Calculated properties

monoclinic TaW3 (P2/m) | r2SCAN+rVV10 | heat of formation: -0.1 eV atom⁻¹
CuAu-ordered Ga0.5Al0.5N | PBEsol | heat of formation: -1.1 eV atom⁻¹
PdNi2 (P-3m1) | SevenNet-l3i5 (machine-learned potential) | heat of formation: 0.1 eV atom⁻¹
trigonal AgLiClBr (P3m1) | PET-OMat-S (machine-learned potential) | heat of formation: -1.2 eV atom⁻¹
tetragonal Fe3Mn4Pt (I4/mmm) | LDA (remark: doubtful: a missing or small moment may come from starting with too little spin, or none) | heat of formation: -0.1 eV atom⁻¹
tetragonal TiTa2Nb2N5 (I4/mmm) | PBEsol | heat of formation: -1.3 eV atom⁻¹
cubic HfNb (Pm-3m) | PET-OMat-S (machine-learned potential) | heat of formation: 0.1 eV atom⁻¹
tetragonal CoNi2Cu2 (I4/mmm) | r2SCAN (remark: doubtful: it includes the strain energy of another functional's geometry) | heat of formation: 0.1 eV atom⁻¹
trigonal ordered Mg0.5Zn0.5O (P3m1), P3m1 configuration, 33% heteroatomic pairs | optB88-vdW | heat of formation: -2.4 eV atom⁻¹
hexagonal PtGe (P6_3mc) | PBE | heat of formation: -0.2 eV atom⁻¹ [experiment: PtGe (Pnma): formation enthalpy -91 kJ/mol (by direct synthesis calorimetry)]
trigonal ordered Cd0.25Zn0.75O (P3m1) | PBEsol (remark: doubtful: it includes the strain energy of another functional's geometry) | heat of formation: -1.3 eV atom⁻¹
tetragonal CuPbO2 (P4mm) | vdW-DF-cx (remark: doubtful: it relaxed to a cell whose proportions differ from the given one's by over 8%) | heat of formation: -0.9 eV atom⁻¹
tetragonal Ti2HfCN2 (I4/mmm) | PBEsol | heat of formation: -1.6 eV atom⁻¹
cubic TbCo7O12 (Im-3) | PBE+U | heat of formation: -1.6 eV atom⁻¹
monoclinic InGa2Al3N6 (Pm) | r2SCAN | heat of formation: -1.0 eV atom⁻¹
SnPtTe4, sheet | PET-MAD-S 1.6 (machine-learned potential) | heat of formation: -0.3 eV atom⁻¹
trigonal B2NAs (P-3m1) | PBEsol (remark: doubtful: it includes the strain energy of another functional's geometry) | heat of formation: -0.1 eV atom⁻¹
orthorhombic ordered Hf0.5Ti0.5Ge (Cmmm) | LDA | heat of formation: -0.5 eV atom⁻¹
trigonal SrHg2SnO5 (P3m1) | r2SCAN+D3(BJ) | heat of formation: -1.1 eV atom⁻¹
monoclinic WTi3Si2Ge2 (Pm) | PBEsol | heat of formation: -0.4 eV atom⁻¹
Li4In2PbSn (R-3m) | r2SCAN+D3(BJ) (remark: doubtful: it includes the strain energy of another functional's geometry) | heat of formation: -0.3 eV atom⁻¹
As2Sb2S3Te3 (Cm) | PBE (remark: doubtful: it includes the strain energy of another functional's geometry) | heat of formation: 0.0 eV atom⁻¹
TiSnS4 (Pc) | PBEsol | heat of formation: -0.7 eV atom⁻¹
hexagonal Zr3Al3C5 (P6_3/mmc) | r2SCAN (remark: doubtful: it includes the strain energy of another functional's geometry) | heat of formation: -0.8 eV atom⁻¹